Zr3Si2 (P4/mbm): calculated and measured properties

Lattice constant a
- experiment: 7.082 Å (U3Si2 type)
- experiment: 7.09 Å (powder, Debye-Scherrer X-ray diffraction)
- experiment: 7.081 Å (U3Si2 type)
- calculated, r2SCAN: 7.104 Å
- calculated, PBE: 7.111 Å